With PBE, we obtain for Cs3RbCl4 in Cmmm (+2% uniaxial strain along [010], other dimensions held) a computed smallest direct gap of 4.863 eV. Measurements on SiO2 (rutile (stishovite), P42/mnm) find a highest zone-centre phonon of 967 cm⁻¹ (Raman scattering). Calculations on SiO2 in P6222 with PBE (remark: without LO-TO splitting) yield a highest zone-center phonon frequency of 1163 cm⁻¹. With PET-MAD-S 1.6 (machine-learned potential), we obtain for cubic Sc-Au-Sn compound Sc$_{2}$AuSn in F$\bar{4}$3m a volume of 21 Å³ per atom. Calculations on tetragonal barium titanium tin oxide (Ba$_{2}$TiSnO$_{6}$) in P4/mmm (+1.6% (100) biaxial strain) with rigid-ion Morse (force field) yield a volume of 14 Å³ per atom. With PBEsol, we obtain for rhombohedral yttrium aluminum oxide (YAlO$_{3}$) in R$\bar{3}$c (uniaxially strained by -2.4% along [0001]) an energy relative to the unstrained cell of 6.516 meV/atom and a uniaxial stress, positive in tension of -8.579 GPa. In experiments on unstrained CdSe (P63mc), the hole mass is 0.6 m_e. Calculations on zinc-blende CdSe in F-43m (+2% biaxial strain in the (001) plane) with r²SCAN+rVV10 yield a hole mass (harmonic mean over directions) of 0.211 m_e, an energy relative to the unstrained cell of 2.612 meV/atom and a mean in-plane stress, positive in tension of 0.739 GPa. Calculations on orthorhombic CsCaI$_{2}$Br in Pmmm (-1% (001) biaxial strain) with HSE06@PBE yield a computed band gap of 4.8 eV. Calculations on hexagonal BaAlGaO$_{3}$F$_{2}$ in P$\bar{6}$2c with SevenNet-l3i5 (machine-learned potential) yield a bulk modulus of 87 GPa.